Relaxed structures from a DFT study of Be on Mo's site in MoS2 (R3m)

They can include metastable forms and reference structures, such as a clean host or a free molecule. Learned potentials proposed many of the starting structures, and made any amorphous part.

A periodic cell (BeMo15S32, charge -4), relaxed in r2SCAN+rVV10 with forces of up to 0.20 eV/Å left:
48
Lattice="6.3508 -3.6667 -6.1949 0 7.3333 -6.1949 6.3508 3.6667 6.1949" pbc="T T T"
S 4.765 0.967 -7.788
S 7.936 0.966 -7.786
S 3.176 3.695 -7.737
S 6.351 3.69 -7.744
S 9.526 3.694 -7.738
S 4.766 6.409 -7.737
S 7.938 6.409 -7.737
S 11.213 6.496 -7.553
S 1.48 6.503 -7.541
Mo 6.35 1.846 -6.213
Mo 3.206 1.857 -6.194
Mo 9.494 1.857 -6.193
Mo 4.77 4.585 -6.174
Mo 7.934 4.585 -6.175
Mo 3.242 7.33 -6.15
Mo 6.352 7.3 -6.178
Mo 9.459 7.332 -6.152
Mo 1.623 4.549 -6.138
Mo 11.078 4.545 -6.141
Be 12.683 6.98 -5.913
S 6.351 -2.003 -4.878
S 4.786 0.903 -4.653
S 7.915 0.905 -4.652
S 3.212 3.644 -4.601
S 9.492 3.645 -4.601
S 6.352 3.66 -4.63
S 1.645 6.389 -4.566
S 4.788 6.405 -4.6
S 7.915 6.405 -4.599
S 11.066 6.391 -4.574
S 3.182 1.806 -1.546
S 6.351 1.819 -1.535
S 9.519 1.806 -1.546
S 4.759 4.598 -1.538
S 7.942 4.599 -1.539
S 6.353 7.37 -1.507
Mo 1.6 2.8 -0.065
Mo 11.101 2.8 -0.069
Mo 4.755 2.752 0.002
Mo 7.946 2.753 0.001
Mo 6.35 5.514 0.018
S 3.145 1.859 1.538
S 9.557 1.86 1.537
S 6.351 1.833 1.55
S 4.748 4.589 1.553
S 7.952 4.589 1.553
S 6.35 7.335 1.581
S 6.351 5.626 4.536

A periodic cell (BeMo31S64, charge -4), relaxed in r2SCAN+rVV10 with forces of up to 0.18 eV/Å left:
96
Lattice="-12.7017 0 0 -6.3508 -11 0 -6.3508 -3.6667 12.3898" pbc="T T T"
Mo -15.821 -11.007 0.036
Mo -9.585 -11.006 0.033
Mo -14.296 -8.248 0
Mo -11.108 -8.248 0
Mo -12.702 -5.495 0.017
Mo -9.505 -5.477 0.003
Mo -3.197 -5.479 0.002
Mo -7.937 -2.745 0.015
Mo -4.768 -2.744 0.015
Mo -6.354 -0.027 0.009
Mo -14.318 -2.781 0.053
Mo -11.086 -2.779 0.056
Be -12.713 -0.355 0.279
S -6.352 -9.342 1.304
S -12.703 -9.168 1.549
S -15.916 -9.145 1.528
S -9.489 -9.146 1.527
S -7.919 -6.432 1.537
S -4.782 -6.431 1.537
S -14.303 -6.417 1.554
S -11.102 -6.416 1.554
S -12.704 -3.675 1.584
S -9.497 -3.683 1.59
S -6.351 -3.674 1.558
S -3.202 -3.683 1.587
S -11.074 -0.939 1.628
S -7.917 -0.925 1.589
S -4.786 -0.922 1.586
S -1.621 -0.934 1.619
S -19.052 -10.999 4.631
S -15.876 -10.998 4.636
S -12.7 -10.994 4.637
S -9.526 -10.998 4.637
S -17.469 -8.249 4.634
S -14.291 -8.247 4.635
S -11.111 -8.248 4.636
S -7.933 -8.249 4.634
S -15.88 -5.497 4.636
S -12.7 -5.497 4.639
S -9.523 -5.498 4.639
S -6.35 -5.496 4.639
S -14.29 -2.75 4.637
S -11.112 -2.75 4.636
S -7.937 -2.744 4.641
S -4.765 -2.745 4.641
Mo -15.878 -12.831 6.194
Mo -12.703 -12.826 6.198
Mo -9.527 -12.831 6.194
Mo -17.466 -10.082 6.191
Mo -14.289 -10.079 6.194
Mo -11.114 -10.079 6.196
Mo -7.937 -10.082 6.192
Mo -15.879 -7.328 6.193
Mo -12.701 -7.331 6.193
Mo -9.524 -7.331 6.194
Mo -6.351 -7.33 6.195
Mo -14.293 -4.583 6.196
Mo -11.112 -4.58 6.196
Mo -7.938 -4.577 6.196
Mo -4.764 -4.579 6.196
Mo -12.701 -1.832 6.192
S -19.052 -11 7.75
S -15.877 -10.998 7.753
S -12.702 -10.995 7.756
S -9.526 -10.999 7.753
S -17.465 -8.248 7.75
S -14.29 -8.245 7.751
S -11.113 -8.245 7.751
S -7.937 -8.249 7.751
S -15.883 -5.495 7.757
S -12.701 -5.498 7.752
S -9.521 -5.496 7.756
S -6.351 -5.495 7.758
S -14.289 -2.749 7.752
S -11.114 -2.748 7.753
S -7.937 -2.745 7.76
S -4.766 -2.746 7.759
S -12.702 -12.704 10.706
S -22.223 -12.857 10.839
S -15.882 -12.857 10.837
S -19.053 -12.841 10.847
S -20.641 -10.071 10.849
S -17.463 -10.072 10.849
S -14.297 -10.029 10.801
S -11.105 -10.032 10.8
S -15.885 -7.306 10.848
S -12.702 -7.309 10.841
S -9.519 -7.309 10.848
S -14.294 -4.588 10.838
S -11.112 -4.587 10.839
S -19.051 -7.306 10.885
S -17.57 -4.502 11.025
S -7.83 -4.498 11.023
Mo -14.297 -11.868 12.316
Mo -11.108 -11.867 12.316
Mo -12.702 -9.15 12.371

A periodic cell (BeMo15S32, charge -4), relaxed in r2SCAN+rVV10 with forces of up to 0.18 eV/Å left:
48
Lattice="6.3508 -3.6667 -6.1949 0 7.3333 -6.1949 6.3508 3.6667 6.1949" pbc="T T T"
S 7.925 0.901 -7.736
S 6.328 3.641 -7.714
S 9.487 3.619 -7.741
S 3.163 3.664 -7.68
S 4.725 6.374 -7.672
S 7.89 6.372 -7.739
S 1.402 6.476 -7.409
Mo 7.945 -0.894 -6.159
Mo 3.201 1.81 -6.156
Mo 6.342 1.802 -6.169
Mo 9.476 1.822 -6.163
Mo 7.925 4.547 -6.17
Mo 11.063 4.504 -6.188
Mo 9.467 7.296 -6.21
Mo 1.62 4.511 -6.06
Mo 4.768 4.541 -6.126
Mo 3.212 7.282 -6.056
Mo 6.345 7.27 -6.146
S 11.267 6.456 -4.826
S 6.345 -1.935 -4.739
S 4.773 0.866 -4.608
S 7.911 0.906 -4.587
S 3.223 3.587 -4.553
S 6.364 3.624 -4.6
S 9.503 3.65 -4.599
S 7.953 6.377 -4.608
S 4.803 6.364 -4.548
S 1.707 6.302 -4.447
S 12.695 1.849 -1.559
S 11.108 4.592 -1.553
S 4.691 10.01 -1.597
S 3.157 1.75 -1.468
S 6.319 1.788 -1.497
S 9.5 1.808 -1.542
S 4.744 4.551 -1.493
S 7.928 4.569 -1.503
S 6.386 7.328 -1.478
Be 12.303 0.12 -0.327
Mo 7.928 2.717 0.029
Mo 11.083 2.76 -0.006
Mo 4.738 2.712 0.058
Mo 6.338 5.479 0.053
S 3.138 1.817 1.615
S 6.349 1.794 1.59
S 9.531 1.785 1.552
S 7.94 4.548 1.588
S 4.732 4.562 1.594
S 6.304 7.316 1.602

A periodic cell (BeMo31S64, charge -4), relaxed in r2SCAN+rVV10 with forces of up to 0.15 eV/Å left:
96
Lattice="-12.7017 0 0 -6.3508 -11 0 -6.3508 -3.6667 12.3898" pbc="T T T"
Mo -14.294 -8.254 0.023
Mo -4.746 -8.195 0.006
Mo -12.699 -5.495 0.017
Mo -9.498 -5.489 0.008
Mo -3.2 -5.483 0.004
Mo -7.925 -2.755 0.031
Mo -6.344 -0.024 0.01
Mo -15.833 -11.02 0.107
Mo -11.074 -2.782 0.1
S -1.418 -0.839 1.334
S -6.338 -9.247 1.425
S -9.505 -9.186 1.519
S -4.731 -0.92 1.549
S -15.896 -9.15 1.581
S -12.69 -9.173 1.557
S -14.299 -6.408 1.561
S -11.102 -6.42 1.555
S -7.924 -6.427 1.558
S -4.768 -6.401 1.572
S -12.731 -3.658 1.568
S -9.477 -3.703 1.606
S -6.327 -3.674 1.559
S -3.177 -3.653 1.56
S -7.881 -0.938 1.609
S -10.995 -0.988 1.718
S -19.041 -11.005 4.614
S -15.864 -11.007 4.619
S -12.689 -11.003 4.625
S -9.51 -11.007 4.622
S -17.458 -8.255 4.62
S -14.277 -8.255 4.624
S -11.101 -8.256 4.623
S -7.924 -8.258 4.62
S -15.87 -5.503 4.62
S -12.69 -5.506 4.624
S -9.517 -5.507 4.626
S -6.343 -5.503 4.627
S -14.28 -2.75 4.621
S -11.101 -2.757 4.619
S -7.929 -2.754 4.626
S -4.754 -2.752 4.628
Mo -20.627 -10.089 6.18
Mo -17.454 -10.09 6.175
Mo -14.279 -10.089 6.183
Mo -11.101 -10.088 6.181
Mo -19.043 -7.338 6.18
Mo -15.868 -7.333 6.179
Mo -12.689 -7.34 6.182
Mo -9.515 -7.34 6.182
Mo -17.456 -4.587 6.181
Mo -14.284 -4.588 6.179
Mo -11.104 -4.588 6.184
Mo -7.932 -4.587 6.185
Mo -15.867 -1.838 6.182
Mo -12.689 -1.837 6.177
Mo -9.517 -1.837 6.179
Mo -6.343 -1.836 6.184
S -19.039 -11.006 7.736
S -15.867 -11.005 7.739
S -12.69 -11.005 7.741
S -9.514 -11.006 7.74
S -17.453 -8.255 7.735
S -14.281 -8.252 7.737
S -11.103 -8.256 7.739
S -7.925 -8.255 7.74
S -15.872 -5.501 7.745
S -12.696 -5.505 7.738
S -9.517 -5.507 7.74
S -6.341 -5.503 7.744
S -14.278 -2.755 7.736
S -11.104 -2.755 7.74
S -7.929 -2.754 7.746
S -4.756 -2.756 7.745
S -7.988 -4.617 10.743
S -15.883 -12.821 10.819
S -12.7 -12.797 10.8
S -17.461 -10.07 10.85
S -14.289 -10.052 10.816
S -11.111 -10.069 10.824
S -12.71 -7.329 10.843
S -9.542 -7.35 10.813
S -11.146 -4.593 10.81
S -22.236 -12.877 10.894
S -19.065 -12.84 10.854
S -20.644 -10.084 10.859
S -19.01 -7.313 10.879
S -15.882 -7.302 10.869
S -14.319 -4.587 10.872
S -17.619 -4.498 11.113
Be -13.063 -14.526 12.022
Mo -9.565 -3.674 12.338
Mo -17.462 -11.916 12.386
Mo -14.301 -11.873 12.363
Mo -12.698 -9.163 12.388
Mo -7.97 -6.46 12.363
Mo -11.112 -6.418 12.381

A periodic cell (BeMo31S64, charge -3, atomic moments summing to 0.8 μB), relaxed in r2SCAN+rVV10 with forces of up to 0.17 eV/Å left:
96
Lattice="-12.7017 0 0 -6.3508 -11 0 -6.3508 -3.6667 12.3898" pbc="T T T"
Mo -14.304 -8.252 0.004
Mo -11.102 -8.251 0.004
Mo -4.791 -8.187 -0.001
Mo -12.701 -5.512 0.004
Mo -9.51 -5.47 0.002
Mo -6.351 -5.462 0.001
Mo -3.191 -5.474 0.002
Mo -14.314 -2.791 0.008
Mo -11.089 -2.792 0.009
Mo -7.942 -2.744 0.003
Mo -4.761 -2.745 0.003
Be -12.697 -0.701 0.047
Mo -9.501 -0.011 0.01
Mo -6.353 -0.015 0.004
Mo -3.201 -0.005 0.008
S -15.913 -9.167 1.543
S -12.703 -9.17 1.549
S -9.493 -9.165 1.543
S -6.353 -9.101 1.525
S -11.146 -0.918 1.531
S -1.55 -0.912 1.527
S -14.299 -6.419 1.551
S -11.104 -6.419 1.55
S -7.936 -6.377 1.56
S -4.766 -6.378 1.56
S -12.703 -3.683 1.556
S -9.516 -3.665 1.573
S -3.184 -3.666 1.57
S -6.351 -3.645 1.558
S -7.936 -0.918 1.565
S -4.764 -0.916 1.562
S -19.052 -10.99 4.631
S -15.878 -10.993 4.635
S -12.701 -10.992 4.636
S -9.525 -10.993 4.635
S -17.466 -8.239 4.633
S -14.291 -8.241 4.636
S -11.111 -8.241 4.636
S -7.936 -8.239 4.633
S -15.878 -5.491 4.638
S -12.701 -5.49 4.638
S -9.525 -5.491 4.639
S -6.351 -5.49 4.64
S -14.29 -2.741 4.637
S -11.113 -2.741 4.637
S -7.937 -2.741 4.642
S -4.764 -2.741 4.642
Mo -19.053 -12.824 6.192
Mo -15.878 -12.824 6.195
Mo -12.702 -12.822 6.198
Mo -9.527 -12.824 6.194
Mo -17.465 -10.073 6.19
Mo -14.289 -10.074 6.192
Mo -11.115 -10.074 6.193
Mo -7.939 -10.073 6.19
Mo -15.879 -7.322 6.195
Mo -12.702 -7.325 6.192
Mo -9.525 -7.323 6.195
Mo -6.351 -7.324 6.192
Mo -14.291 -4.574 6.195
Mo -11.113 -4.574 6.195
Mo -7.94 -4.574 6.197
Mo -4.763 -4.574 6.197
S -19.052 -10.99 7.748
S -15.877 -10.99 7.751
S -12.702 -10.99 7.755
S -9.526 -10.99 7.75
S -17.465 -8.242 7.75
S -14.289 -8.241 7.75
S -11.114 -8.241 7.75
S -7.938 -8.242 7.751
S -15.879 -5.49 7.756
S -12.702 -5.492 7.751
S -9.525 -5.49 7.756
S -6.351 -5.492 7.757
S -14.29 -2.74 7.752
S -11.114 -2.74 7.752
S -7.937 -2.74 7.758
S -4.765 -2.74 7.757
S -19.053 -12.838 10.85
S -12.703 -12.746 10.849
S -20.648 -10.086 10.846
S -17.455 -10.085 10.846
S -14.288 -10.04 10.832
S -11.114 -10.042 10.833
S -19.053 -7.346 10.847
S -15.871 -7.325 10.825
S -12.702 -7.309 10.836
S -9.53 -7.327 10.828
S -14.292 -4.581 10.835
S -11.11 -4.58 10.838
S -22.261 -12.839 10.857
S -15.846 -12.837 10.854
S -17.517 -4.568 10.904
S -7.882 -4.564 10.903
Mo -14.268 -11.853 12.388

A periodic cell (BeMo31S64, charge -3, atomic moments summing to 0.8 μB), relaxed in r2SCAN+rVV10:
96
Lattice="-12.7017 0 0 -6.3508 -11 0 -6.3508 -3.6667 12.3898" pbc="T T T"
Mo -12.706 -5.506 -0.001
Mo -4.753 -2.744 0.021
Mo -9.551 -10.983 0.092
Mo -14.285 -2.781 0.097
Be -19.285 -11.145 0.697
S -15.945 -9.206 1.459
S -12.732 -9.17 1.53
S -6.379 -9.194 1.452
S -14.308 -6.443 1.531
S -11.109 -6.417 1.543
S -7.927 -6.399 1.545
S -4.775 -6.428 1.523
S -11.145 -0.934 1.468
S -7.952 -0.923 1.526
S -9.524 -9.124 1.561
S -12.665 -3.692 1.568
S -9.503 -3.671 1.55
S -6.351 -3.669 1.553
S -3.198 -3.702 1.589
S -4.804 -0.918 1.587
S -1.718 -0.992 1.797
S -19.059 -11.005 4.629
S -15.885 -11.005 4.63
S -12.711 -11.004 4.634
S -9.542 -11.003 4.637
S -17.472 -8.256 4.631
S -14.301 -8.258 4.632
S -11.122 -8.257 4.631
S -7.944 -8.255 4.629
S -15.886 -5.507 4.633
S -12.71 -5.506 4.631
S -9.531 -5.503 4.631
S -6.354 -5.504 4.634
S -14.299 -2.764 4.636
S -11.119 -2.753 4.628
S -7.943 -2.751 4.633
S -4.772 -2.756 4.636
Mo -17.473 -10.089 6.188
Mo -14.299 -10.089 6.19
Mo -11.125 -10.086 6.193
Mo -7.948 -10.089 6.186
Mo -15.886 -7.337 6.19
Mo -12.709 -7.339 6.187
Mo -9.533 -7.336 6.187
Mo -6.359 -7.338 6.188
Mo -14.298 -4.593 6.192
Mo -11.119 -4.587 6.187
Mo -7.944 -4.586 6.186
Mo -4.769 -4.589 6.193
Mo -12.71 -1.84 6.186
Mo -9.534 -1.838 6.188
Mo -6.36 -1.836 6.193
Mo -3.185 -1.839 6.189
S -19.063 -11.007 7.742
S -15.886 -11.008 7.747
S -9.535 -11.005 7.746
S -17.475 -8.255 7.747
S -14.295 -8.254 7.745
S -7.948 -8.255 7.744
S -11.119 -8.25 7.745
S -12.704 -5.505 7.745
S -9.529 -5.502 7.747
S -14.297 -2.756 7.746
S -11.123 -2.756 7.744
S -12.71 -11.005 7.751
S -15.885 -5.505 7.751
S -6.36 -5.503 7.752
S -7.946 -2.756 7.751
S -4.772 -2.755 7.752
S -22.26 -12.856 10.786
S -19.051 -12.845 10.828
S -12.723 -12.724 10.777
S -20.648 -10.077 10.83
S -17.462 -10.081 10.839
S -14.292 -10.044 10.807
S -11.107 -10.021 10.795
S -15.847 -7.354 10.811
S -12.67 -7.315 10.83
S -17.386 -4.658 10.788
S -14.235 -4.611 10.799
S -15.878 -12.871 10.856
S -19.082 -7.317 10.862
S -9.485 -7.28 10.868
S -11.048 -4.576 10.866
S -7.599 -4.388 11.263
Mo -11.151 -11.866 12.299
Mo -15.853 -3.726 12.304
Mo -20.666 -11.932 12.354
Mo -17.471 -11.918 12.386
Mo -14.321 -11.857 12.351
Mo -15.855 -9.154 12.381
Mo -9.538 -9.152 12.382
Mo -12.698 -9.147 12.369
Mo -17.43 -6.477 12.36
Mo -14.271 -6.425 12.372
Mo -12.695 -3.684 12.383

A periodic cell (BeMo15S32, charge -3, atomic moments summing to 0.8 μB), relaxed in r2SCAN+rVV10 with forces of up to 0.12 eV/Å left:
48
Lattice="6.3508 -3.6667 -6.1949 0 7.3333 -6.1949 6.3508 3.6667 6.1949" pbc="T T T"
S 4.788 0.992 -7.796
S 3.2 3.694 -7.75
S 6.38 3.709 -7.754
S 1.53 6.469 -7.594
S 11.254 6.49 -7.571
Mo 4.797 -0.855 -6.278
Mo 3.226 1.862 -6.203
Mo 6.378 1.868 -6.223
Mo 9.533 1.864 -6.205
Mo 1.648 4.546 -6.154
Mo 4.791 4.595 -6.188
Mo 7.969 4.596 -6.186
Mo 3.253 7.331 -6.178
Mo 6.38 7.318 -6.192
Mo 9.506 7.343 -6.166
Mo 11.111 4.551 -6.147
S 6.382 -1.937 -4.876
S 4.813 0.922 -4.665
S 7.945 0.922 -4.668
S 9.521 3.65 -4.609
S 3.236 3.651 -4.611
S 6.379 3.679 -4.642
S 1.655 6.388 -4.59
S 4.805 6.418 -4.622
S 7.952 6.421 -4.619
S 11.1 6.391 -4.577
S 0.022 2.001 -1.678
S 4.793 -0.916 -1.555
S 3.194 1.813 -1.57
S 9.555 1.815 -1.565
S 4.788 4.601 -1.552
S 1.616 4.666 -1.604
S 3.21 7.369 -1.552
S 7.974 -0.911 -1.549
S 6.378 1.828 -1.548
S 7.969 4.601 -1.549
S 6.374 7.36 -1.519
Mo 1.601 2.818 -0.09
Mo 4.774 2.755 -0.015
Mo 7.978 2.756 -0.011
Mo 6.377 5.509 0.009
Be 6.374 10.478 0.259
S 6.374 1.842 1.535
S 3.155 1.857 1.515
S 9.595 1.863 1.526
S 4.772 4.584 1.543
S 7.981 4.586 1.545
S 6.381 7.324 1.577

A periodic cell (BeMo31S64, charge -3, atomic moments summing to 0.8 μB), relaxed in r2SCAN+rVV10 with forces of up to 0.16 eV/Å left:
96
Lattice="-12.7017 0 0 -6.3508 -11 0 -6.3508 -3.6667 12.3898" pbc="T T T"
Mo -9.558 -11.003 0.028
Mo -12.702 -5.507 0.008
Mo -14.307 -2.785 0.047
Mo -11.093 -2.789 0.042
Mo -7.938 -2.749 0.006
Mo -4.762 -2.748 0.007
Mo -9.492 -0.018 0.018
Mo -6.352 -0.018 0.002
Be -12.704 -0.524 0.256
S -6.355 -9.279 1.332
S -15.929 -9.156 1.514
S -12.706 -9.167 1.54
S -9.484 -9.149 1.525
S -14.305 -6.426 1.543
S -11.101 -6.423 1.544
S -7.922 -6.422 1.529
S -4.78 -6.423 1.526
S -12.701 -3.692 1.579
S -9.502 -3.685 1.58
S -6.351 -3.668 1.553
S -3.196 -3.686 1.577
S -11.085 -0.95 1.611
S -7.925 -0.923 1.568
S -4.776 -0.919 1.568
S -1.616 -0.946 1.622
S -19.051 -10.996 4.63
S -15.875 -10.996 4.632
S -12.7 -10.994 4.63
S -9.526 -10.996 4.631
S -17.468 -8.247 4.631
S -14.291 -8.246 4.631
S -11.111 -8.246 4.631
S -7.934 -8.247 4.631
S -15.878 -5.495 4.634
S -12.701 -5.495 4.635
S -9.524 -5.495 4.635
S -6.35 -5.494 4.637
S -14.29 -2.748 4.634
S -11.112 -2.748 4.635
S -7.936 -2.743 4.637
S -4.765 -2.743 4.637
Mo -15.878 -12.829 6.191
Mo -12.702 -12.823 6.194
Mo -9.527 -12.829 6.19
Mo -17.464 -10.082 6.188
Mo -14.288 -10.078 6.189
Mo -11.115 -10.078 6.189
Mo -7.939 -10.082 6.188
Mo -15.878 -7.327 6.189
Mo -12.701 -7.328 6.188
Mo -9.525 -7.328 6.189
Mo -6.351 -7.329 6.19
Mo -14.291 -4.579 6.193
Mo -11.113 -4.578 6.193
Mo -7.94 -4.576 6.192
Mo -4.763 -4.577 6.192
Mo -12.702 -1.831 6.189
S -19.052 -10.997 7.746
S -15.875 -10.995 7.749
S -9.527 -10.995 7.749
S -17.465 -8.247 7.745
S -14.289 -8.245 7.746
S -11.113 -8.244 7.745
S -7.938 -8.247 7.745
S -12.701 -5.498 7.748
S -14.29 -2.746 7.75
S -12.701 -10.99 7.75
S -15.881 -5.495 7.752
S -9.522 -5.495 7.752
S -6.351 -5.494 7.751
S -11.113 -2.746 7.75
S -7.937 -2.744 7.754
S -4.765 -2.744 7.753
S -12.706 -12.682 10.711
S -22.241 -12.859 10.827
S -15.872 -12.856 10.83
S -19.053 -12.842 10.839
S -20.643 -10.077 10.839
S -17.461 -10.077 10.841
S -14.299 -10.022 10.8
S -11.105 -10.021 10.798
S -15.886 -7.311 10.838
S -12.699 -7.305 10.832
S -9.511 -7.307 10.843
S -14.291 -4.589 10.837
S -11.101 -4.583 10.845
S -19.054 -7.321 10.871
S -17.551 -4.537 10.984
S -7.822 -4.513 11.007
Mo -14.279 -11.865 12.314
Mo -11.141 -11.865 12.308
Mo -20.655 -11.92 12.378
Mo -17.456 -11.917 12.381
Mo -15.858 -9.143 12.385
Mo -12.702 -9.14 12.366
Mo -9.543 -9.147 12.383

A periodic cell (BeMo15S32, charge +1, net moment 1 μB), relaxed in HSE06:
48
Lattice="6.3508 -3.6667 -6.1949 0 7.3333 -6.1949 6.3508 3.6667 6.1949" pbc="T T T"
Be 6.353 3.642 -11.09
S 4.755 0.971 -7.767
S 7.948 0.97 -7.767
S 6.351 3.684 -7.762
S 4.772 6.404 -7.762
S 7.928 6.403 -7.763
S 6.351 -1.727 -7.717
S 1.52 6.46 -7.583
S 11.18 6.458 -7.591
Mo 4.786 -0.849 -6.249
Mo 7.92 -0.85 -6.248
Mo 6.352 1.862 -6.226
Mo 11.105 4.549 -6.171
Mo 1.6 4.55 -6.168
Mo 4.769 4.584 -6.214
Mo 7.935 4.584 -6.215
Mo 3.196 7.272 -6.23
Mo 9.508 7.271 -6.234
S 4.756 0.954 -4.693
S 7.949 0.954 -4.693
S 3.203 3.64 -4.662
S 9.502 3.64 -4.664
S 6.353 3.675 -4.676
S 4.788 6.41 -4.674
S 7.918 6.409 -4.676
S 6.352 -1.686 -4.612
S 1.723 6.329 -4.522
S 10.983 6.33 -4.527
S 3.135 1.815 -1.566
S 6.351 1.823 -1.582
S 9.567 1.815 -1.567
S 4.767 4.574 -1.57
S 7.937 4.574 -1.569
S 3.193 7.347 -1.549
S 6.352 7.345 -1.528
S 9.509 7.348 -1.548
Mo 6.353 0.006 -0.03
Mo 4.758 2.729 -0.044
Mo 7.947 2.73 -0.044
Mo 3.189 5.504 -0.028
Mo 6.353 5.482 -0.021
Mo 9.516 5.504 -0.026
S 3.147 1.823 1.47
S 6.353 1.833 1.502
S 9.559 1.821 1.468
S 4.764 4.553 1.507
S 7.94 4.552 1.507
S 6.351 7.288 1.54

A periodic cell (BeMo15S32, net moment 2 μB), relaxed in HSE06:
48
Lattice="6.3508 -3.6667 -6.1949 0 7.3333 -6.1949 6.3508 3.6667 6.1949" pbc="T T T"
Be 6.585 3.532 -11.626
S 6.372 -1.683 -7.801
S 4.754 1.015 -7.796
S 6.313 3.693 -7.758
S 11.008 6.342 -7.804
S 3.133 3.726 -7.71
S 4.693 6.426 -7.715
S 1.231 6.62 -7.305
Mo 4.819 -0.847 -6.328
Mo 6.349 1.862 -6.231
Mo 4.753 4.596 -6.186
Mo 7.919 4.58 -6.235
Mo 1.598 4.564 -6.104
Mo 3.201 7.329 -6.102
S 6.373 -1.808 -4.745
S 4.771 0.91 -4.713
S 7.938 0.956 -4.685
S 6.356 3.674 -4.675
S 9.498 3.658 -4.685
S 7.96 6.416 -4.715
S 11.114 6.388 -4.746
S 3.209 3.621 -4.63
S 4.82 6.418 -4.629
S 1.759 6.316 -4.403
S 7.858 -0.947 -1.607
S 6.344 1.823 -1.576
S 9.564 1.821 -1.635
S 1.594 4.628 -1.575
S 4.774 4.575 -1.558
S 7.944 4.593 -1.577
S 3.149 7.312 -1.58
S 3.161 1.798 -1.518
S 6.378 7.36 -1.523
Mo 9.496 -0.083 -0.146
Mo 7.969 2.734 -0.074
Mo 6.344 0 -0.026
Mo 4.778 2.743 -0.02
Mo 1.609 2.821 -0.043
Mo 3.178 5.503 -0.031
Mo 6.363 5.488 -0.019
Mo 9.521 5.509 -0.024
Mo 4.719 8.197 -0.042
S 9.609 1.786 1.384
S 6.399 1.836 1.496
S 3.178 1.877 1.536
S 7.956 4.542 1.499
S 4.773 4.576 1.512
S 6.319 7.306 1.537

A periodic cell (BeMo15S32, charge -1, net moment 1 μB), relaxed in HSE06:
48
Lattice="6.3508 -3.6667 -6.1949 0 7.3333 -6.1949 6.3508 3.6667 6.1949" pbc="T T T"
Be 6.586 3.546 -11.64
S 6.374 -1.662 -7.811
S 4.754 1.019 -7.8
S 7.945 0.97 -7.771
S 6.315 3.694 -7.759
S 11.036 6.337 -7.779
S 3.12 3.728 -7.705
S 4.696 6.422 -7.717
S 1.238 6.631 -7.303
Mo 4.816 -0.842 -6.33
Mo 9.509 7.243 -6.328
Mo 6.347 1.864 -6.233
Mo 4.753 4.594 -6.19
Mo 7.922 4.577 -6.234
Mo 1.555 4.552 -6.105
Mo 3.197 7.316 -6.106
S 11.128 6.396 -4.75
S 6.374 -1.791 -4.747
S 4.772 0.915 -4.713
S 7.935 0.963 -4.684
S 6.355 3.674 -4.678
S 9.507 3.663 -4.681
S 7.959 6.413 -4.715
S 3.196 3.628 -4.639
S 4.817 6.411 -4.635
S 1.744 6.321 -4.411
S 7.867 -0.948 -1.601
S 6.341 1.821 -1.575
S 9.57 1.818 -1.629
S 4.768 4.573 -1.553
S 7.946 4.587 -1.573
S 3.159 7.313 -1.577
S 3.157 1.798 -1.515
S 6.38 7.342 -1.535
Mo 7.965 2.729 -0.072
Mo 6.343 0 -0.027
Mo 4.775 2.741 -0.017
Mo 1.607 2.833 -0.045
Mo 3.174 5.511 -0.028
Mo 6.361 5.482 -0.019
Mo 9.525 5.511 -0.025
Mo 4.746 8.183 -0.042
S 9.616 1.791 1.388
S 6.396 1.833 1.497
S 3.167 1.873 1.533
S 7.958 4.538 1.497
S 4.768 4.572 1.512
S 6.311 7.286 1.544

A periodic cell (BeMo15S32, charge -2), relaxed in HSE06 with forces of up to 0.13 eV/Å left:
48
Lattice="6.3508 -3.6667 -6.1949 0 7.3333 -6.1949 6.3508 3.6667 6.1949" pbc="T T T"
Be 6.538 3.551 -11.658
S 6.375 -1.665 -7.811
S 7.914 0.978 -7.802
S 6.281 3.709 -7.792
S 9.469 3.655 -7.804
S 10.988 6.313 -7.827
S 1.123 6.682 -7.263
Mo 6.319 1.878 -6.265
Mo 9.481 1.859 -6.253
Mo 7.891 4.591 -6.27
Mo 4.714 4.611 -6.229
S 6.355 -1.78 -4.778
S 7.93 6.427 -4.753
S 11.087 6.386 -4.786
S 4.744 0.933 -4.743
S 7.901 0.975 -4.707
S 3.165 3.648 -4.679
S 6.317 3.695 -4.715
S 9.464 3.673 -4.711
S 4.774 6.439 -4.684
S 1.715 6.34 -4.44
S 9.559 1.822 -1.659
S 7.841 -0.935 -1.636
S 3.146 1.819 -1.562
S 6.324 1.836 -1.602
S 4.734 4.596 -1.582
S 7.923 4.601 -1.606
S 11.085 4.691 -1.639
S 6.352 7.356 -1.57
S 4.65 -0.88 -1.543
S 9.437 7.413 -1.55
Mo 9.481 -0.08 -0.17
Mo 11.16 2.834 -0.156
Mo 6.321 0.005 -0.063
Mo 7.955 2.742 -0.106
Mo 1.614 2.839 -0.069
Mo 4.748 2.757 -0.052
Mo 6.337 5.496 -0.054
Mo 9.503 5.528 -0.063
Mo 4.708 8.177 -0.073
Mo 3.155 0.059 0.058
Mo 7.874 8.238 0.051
S 9.596 1.793 1.355
S 6.379 1.847 1.454
S 3.163 1.899 1.512
S 4.74 4.593 1.474
S 7.937 4.553 1.459
S 6.287 7.301 1.507
